crystal; space group; system; functional; result
Ba1 Pt1 Ra1; F-43m; -; r²SCAN+rVV10; average volume per atom 38.3 Å^3/atom
Cr1 O12 Y6; R-3; (21-31) surface plane, no spin; DFT (r2SCAN); surface energy σ 0.78 J m⁻²
paramontroseite VO2; -; -; DFT (r2SCAN); "elongation of the equilibrium morphology 1.11; equilibrium morphology flatness 1.05; area fraction of the dominant facet family in the Wulff shape 45 %; area-weighted mean surface energy from the Wulff construction 0.55 J m⁻²; formation energy at a particle size of 5 nm -2.522 eV per atom; Wadell sphericity of the Wulff polyhedron 0.91"
Nb1 Si1 Tc2; P4_2/n; -; DFT-PBEsol; "shear modulus of elasticity 97 GPa; E 258 GPa"
Al1 As2 Cs1 Li4 S1; Cmce; -; r²SCAN+rVV10; formation enthalpy -1.02 eV per atom
C1 Hf4 N1; R-3m; -; DFT (r2SCAN); "shear modulus of elasticity 79 GPa; E 204 GPa"
Ta17 Zn5; P2/m; -; DFT (r2SCAN); bulk modulus B 170 GPa
V2Tc; I4/mmm; -; DFT (r2SCAN); average volume per atom 13.4 Å^3/atom
BaPtAl; P4/nmm; -; DFT (r2SCAN); "ρ_calc 6.83 g/cm³; energy above the convex hull of competing phases 24 meV per atom; cohesive energy per atom 4.67 eV per atom; density of states at the Fermi level 0.66 per eV per atom"
Ir2 Sb1 Sn1; P-6m2; -; DFT (r2SCAN); bulk modulus B 177 GPa
Ca1 Cu2 Ge1 Na2 Se6 Si1; P1; -; r²SCAN+rVV10; average volume per atom 23.7 Å^3/atom
Ca1 Li2 O4 Si1; I-42m; -; an estimate of Ce³⁺'s light (PBEsol ΔSCF and a learned potential's force constants, scaled to measurement); estimated Ce³⁺ 5d→4f emission energy 3.22 eV